Calculated properties

[PBE] Na3As-type Rb3As, (0001)-oriented surface, 5.4 Å thin film: mean distance to the closest neighbouring atom = 3.711 angstrom, distance between the top and bottom atomic planes of the slab = 3.857 angstrom, shortest interatomic distance d_min = 3.565 angstrom
[GW (G₀W₀@PBE)] InGaAl2S6 in R3, No. 146: calculated bandgap energy = 2.62 eV
[PBE] ordered TiGa0.5Al0.5 in Pmmm, No. 47, Ta_Ti, 6.25% Ta doping, +1% biaxial strain in the (001) plane ({100} in the parent tetragonal cell): density of states N(E) averaged over approximately E_F ± 0.4 eV = 0.796 states/eV per atom
[PET-MAD-S 1.6 (machine-learned potential)] BaSi2 in I41/amd, No. 141: atomic volume = 25.9 Å3/atom [measured: BaSi2 (P-3m1): volume 25.20 Å³/atom (diffraction)]